Calculated properties

GeSiO<sub>4</sub> (space group Cc, monoclinic), +2% biaxial strain parallel to (100), zero out-of-plane strain; revTPSS; energy relative to the unstrained cell: 1.203 meV/atom; mean in-plane stress, positive in tension: 0.992 GPa
VPtTe4 (space group P2/m), +1.5% uniaxial strain along [001]; DFT-PBEsol; net moment: 0.27 μB per atom
alpha-Sn (space group Fd-3m); SevenNet-0 (machine-learned potential); shear modulus (Hill average): 11.89 GPa; Young's modulus (Hill average): 32.19 GPa; elastic constant C11: 49.89 GPa; elastic constant C12: 30.07 GPa; elastic constant C44: 13.43 GPa; Poisson's ratio (Hill average): 0.354 [observed: C11 = 69 GPa (cubic, single crystal), C12 = 29 GPa (diamond), C44 = 36.2 GPa (inelastic neutron scattering); Sn (I41/amd): Young's modulus = 55 GPa (polycrystal, rolled), Poisson's ratio = 0.36; Sn (body-centred tetragonal, I41/amd): shear modulus = 19 GPa]
Ga<sub>3</sub>InN<sub>4</sub> (space group Cmmm, orthorhombic), with the lattice vectors of Sc<sub>3</sub>InN<sub>4</sub>; DFT (LDA); mean distance to the nearest neighbour: 2.201 Å; mean distance from the Ga site to its 6 nearest neighbours: 2.215 Å
RbKCl2 (space group P4/mmm), -1.6% uniaxial strain along [001]; DFT-PBE; mean transverse strain: 0.176 %
K3W4O12 (space group Im-3m); DFT-PBEsol; volume: 12.4 Å³ per atom
zinc-blende GaSb; mBJ; mean electron mass: 0.03 electron masses [observed: electron mass = 0.039 m_e]
cubic BaTiO<sub>3</sub> (space group Pm-3m, cubic), +1.6% biaxial strain parallel to (001), zero out-of-plane strain; RPBE; computed smallest direct gap: 1.852 eV [observed: unstrained BaTiO3 (Pm-3m): band gap = 3.41 eV (thermal gap from high-temperature equilibrium conductivity (above 600 C), conductivity minimum vs PO2)]
Mn<sub>5</sub>Cu<sub>4</sub>As<sub>4</sub> (space group C2/m, monoclinic); DFT-PBE; energy of formation: -0.02 eV per atom
BaPbSn<sub>2</sub>O<sub>6</sub> (space group I4mm, tetragonal), with the lattice vectors of BaPbTi<sub>2</sub>O<sub>6</sub>; DFT-HSE06; computed smallest direct gap: 4.106 eV
Bi<sub>4</sub>PO<sub>4</sub>Cl (space group C2/m, monoclinic); PBE+D3; energy of formation: -0.79 eV per atom
Ti<sub>4</sub>Si<sub>3</sub>C (space group Fmmm, orthorhombic); PET-MAD-S 1.6 (machine-learned potential); energy of formation: -0.13 eV per atom
SrZrO3 (space group Amm2); GLLB-SC (remark: doubtful); hole mass (harmonic mean over directions): 1.862 m_e
CrVO<sub>2</sub>F<sub>4</sub> (space group P3<sub>1</sub>, trigonal); PBE+U; lattice constant a: 5.125 Å; lattice constant c: 13.27 Å
RuCo<sub>2</sub>Ni<sub>2</sub>Si<sub>10</sub> (space group I4mm, tetragonal); LAK; density of states within about 0.4 eV of the Fermi level: 0.259 states/eV per atom
Zr<sub>3</sub>HfO<sub>8</sub> (space group P-4m2, tetragonal), under biaxial strain of +1.5% in the (001) plane; DFT-PBE; energy relative to the unstrained cell: 8.529 meV/atom; mean in-plane stress, positive in tension: 7.820 GPa